First-principles data

Crystal; Symmetry; Case; Theory; Remark; Result; experiment
W3VS8; P-6m2, hexagonal; (0001) biaxial strain, ε = -2.25%; r2SCAN; -; "DOS within ~0.4 eV of EF 0.102 states/eV per atom; spin polarization near the Fermi level -31.86 %; highest spin moment of any atom 0.871 μB"; -
orthorhombic MnNiGe; Pnma; +3.6% uniaxial strain along [010]; optB88-vdW; -; "DOS within ~0.4 eV of EF 0.567 states/eV per atom; spin polarization near the Fermi level -35.20 %; highest spin moment of any atom 2.969 μB"; -
Nb3AsP2; Cm, monoclinic; +2% biaxial (010) strain at constant perpendicular cell length; LAK; doubtful: the average over energy may be far from the value at the Fermi level itself, and can even change the other way; DOS within ~0.4 eV of EF 0.257 states/eV per atom; -
C14 TaMn2; -; -3% biaxial (10-10) strain at constant perpendicular cell length; PBEsol; -; "DOS within ~0.4 eV of EF 1.333 states/eV per atom; E(ε) − E(0) 48.16 meV per atom; avg. in-plane stress (+ = tension) -21.84 GPa"; -
CdI2-type FeI2; -; +3% biaxial (0001) strain at constant perpendicular cell length; rev-vdW-DF2; -; "DOS within ~0.4 eV of EF 1.021 states/eV per atom; highest spin moment of any atom 3.364 μB; E(ε) − E(0) 11.46 meV per atom; avg. in-plane stress (+ = tension) 1.896 GPa"; unstrained FeI2 (P-3m1): ordered moment = 3.7 μB (for Fe)
Fe8PtNi3; P-3m1; -1.5% uniaxial strain along [0001]; PBEsol; -; "DOS within ~0.4 eV of EF 1.157 states/eV per atom; spin polarization near the Fermi level -47.89 %; highest spin moment of any atom 2.625 μB; E(ε) − E(0) 2.704 meV per atom; uniaxial tensile stress (negative in compression) -4.533 GPa"; -
NaVO2; C2/m, monoclinic; (001) biaxial strain, ε = +1%; vdW-DF; -; "DOS within ~0.4 eV of EF 0.547 states/eV per atom; highest spin moment of any atom 1.629 μB"; unstrained NaVO2 (C2/m): ordered moment = 0.98 μB (powder, for V)
WMo2ReS8; Cm; -; r2SCAN+D3(BJ); -; DOS within ~0.4 eV of EF 0.228 states/eV per atom; -
Nb3AlC2; P63/mmc, hexagonal; uniaxial [0001] strain of -1.5%; SCAN; -; DOS within ~0.4 eV of EF 0.283 states/eV per atom; -
B7N4P3; R3m, rhombohedral; (0001) biaxial strain, ε = +1.5%; r2SCAN; -; DOS within ~0.4 eV of EF 0.024 states/eV per atom; -
Co2NiSi6; Cmmm, orthorhombic; -; PBEsol; -; "DOS within ~0.4 eV of EF 0.257 states/eV per atom; energy relative to the I4/mmm ordering -3.073 meV per atom"; -
ZrMo3Te8; Pm, monoclinic; uniaxial [001] strain of +2.4%; rVV10; -; "DOS within ~0.4 eV of EF 0.540 states/eV per atom; E(ε) − E(0) 1.547 meV per atom; uniaxial tensile stress (negative in compression) 0.678 GPa"; -